DFT results

B6P (R-3m), +1% equibiaxial strain in (10-10) by GLLB-SC => computed smallest valence-to-conduction band gap at the same k-point 3.802 eV
Sn2GeSi (Pmm2), +0.75% equibiaxial strain in (001) by DFT-PBEsol => unit-cell parameter a 4.262 Å, b lattice parameter 4.318 Å, unit-cell edge length c 6.044 Å, crystal density 5.049 g/cm^3, nearest-neighbor distance averaged over all atoms 2.559 Å, shortest Si–X distance (X in the first shell) 2.494 Å
wurtzite BAs (P63mc), +2.4% biaxial strain in the (0001) plane by DFT-r2SCAN => cell volume per atom 14.3 Å^3/atom; vs measured: unstrained BAs (F-43m): volume 13.63 Å³/atom (diffraction)
Cs2AgCoF6 (Fm-3m) by DFT (LDA) => cell volume per atom 15.3 Å^3/atom
AlCu (R-3m), under uniaxial strain of +2.4% in the [0001] direction by DFT-PBEsol => computed band-gap energy 0.00 eV; vs measured: unstrained AlCu (body-centered orthorhombic): band gap 0 eV (metallic, no gap)
Au3Ag3Sb2 (P-6m2) by LAK => DOS near EF (about ±0.2 eV) 0.277 states/eV per atom
Mg2SnHgO4 (R3m) by PBE+D3(BJ) => cell volume per atom 14.8 Å^3/atom
KLuS2 (R-3m) by PBE0@PBE => computed smallest valence-to-conduction band gap at the same k-point 4.974 eV
SrAlSnH (P3m1) by WC (remark: doubtful: it includes the strain energy of another functional's geometry) => formation enthalpy -0.50 eV per atom
CdZn3O4 (P3m1), under uniaxial strain of +3% in the [0001] direction by PET-OMAD-S+D3(BJ) (machine-learned potential) => strain energy per atom 4.962 meV per atom, stress along the uniaxial loading direction (positive for tension) 4.386 GPa
Ba3Mn2S8 (R-3m) by DFT-PBEsol (remark: not the ground state) => total magnetic moment per atom 0.31 Bohr magnetons per atom
KCl by MACE-MPA-0 (machine-learned potential) => cell volume per atom 32.7 Å^3/atom; vs measured: volume 30.94 Å³/atom (diffraction)